First-principles data

Within PET-OMat-S (machine-learned potential), CsRbHCl (R3m) (+0.8% biaxial strain in the (0001) plane) is found to have a V/N of 36.2 Å³ per atom. Within SevenNet-0 (machine-learned potential), CoIr3Sc6Sn2 (I4mm) is found to have a V/N of 18.8 Å³ per atom. Within MS1, B4VY (P6/mmm) is found to have a V/N of 9.7 Å³ per atom. Within PET-OMAD-S (machine-learned potential), AuCu2 (Immm) is found to have a V/N of 13.3 Å³ per atom. Within SOGGA, MnPZn (P4/nmm) is found to have a V/N of 12.7 Å³ per atom. Within PBEsol, FO2Pd (C2221) is found to have a V/N of 11.4 Å³ per atom. CoCrMn2Ta2 (C2/m) was studied in r2SCAN (remark: doubtful: the cells may be in different spin or electronic states, so their differences needn't come from the stated change), where its V/N equals 12.9 Å³ per atom. GaInO3 (Cmc21) was studied in rVV10, where its V/N equals 12.9 Å³ per atom. In the lab, GaInO3 (P63/mmc) shows a volume of 11.42 Å³/atom (diffraction).